Computed values

| formula | symmetry | system | theory | remark | result | experimental value |
|---|---|---|---|---|---|---|
| KI | - | (001)-oriented slab, with a thickness of about 11 Å | HSE06@PBE | - | E_vac − E_CBM 1.58 eV | - |
| TaNbO5 | No. 6 | neutral oxygen-site vacancy (V_O) (next to 1 Nb and 1 Ta), +2.4% biaxial epitaxial strain on (001) (ordered-phase indexing), 28-atom simulation cell | r2SCAN | - | theoretical largest gap near EF 1.738 eV; theoretical ε(lowest unoccupied) − ε(highest occupied) 0.323 eV | - |
| Sc3AlGaN5 | Cmcm | - | PBE | - | volume 10.7 Å^3/atom | - |
| YTaSi2 | Pmc21 | - | RPBE | - | DOS within ~0.2 eV of EF 0.268 states/eV per atom | - |
| Ni2Cu (100) | No. 139 | 6.2 Å thick film | PBE | - | work function φ 4.55 eV | - |
| Sn2S3Se | Pmn21 | sheet, 2 layers | HSE06@PBE | doubtful | E_vac − E_CBM 4.97 eV | - |
| WMoTe4 | - | Sc substituting for Mo in a sheet, 1 in 6 | PBE | - | DOS within ~0.4 eV of EF 0.335 states/eV per atom | - |
| ordered GeSe0.5S0.5 | - | isolated sheet | PBEsol | - | E_vac − E_CBM 3.49 eV | - |
| SrBiO2Br (100) | No. 63 | 11.7 Å thick film | PBE | - | surface energy per unit area 0.78 J/m2 | - |
| BeZnSe2 (110) | No. 122 | 7.8 Å thick film | PBE | - | E_vac − E_CBM 3.25 eV | - |
| CuZnSSe (11-20) | No. 156 | 7.6 Å thick film | PBE | - | DOS within ~0.2 eV of EF 0.485 states/eV per atom | - |
| As2S3 | No. 2 | isolated sheet, 1 monolayer | r2SCAN+D3(BJ) | - | valence band maximum below the vacuum level 5.87 eV | - |
| GaAl4As4Sb | R3m | (11-20) surface, 6.2 Å film | optB88-vdW | - | valence band maximum below the vacuum level 5.15 eV | - |
| tetragonal SiS2 (110) | No. 122 | 13.3 Å thick film | PBEsol | - | surface energy per unit area 0.70 J/m2 | - |
| MgGeAs2 | I-42d | (110) surface, 4.2 Å film | PBEsol | - | average nearest-neighbor distance ⟨dNN⟩ 2.398 angstrom; distance between the top and bottom atomic planes of the slab 3.162 angstrom; closest atom–atom distance 2.328 angstrom | - |
| SrAg4Sb2 | No. 166 | - | SevenNet-0 (machine-learned potential) | - | volume 23.9 Å^3/atom | volume = 23.19 Å³/atom (295 K, diffraction) |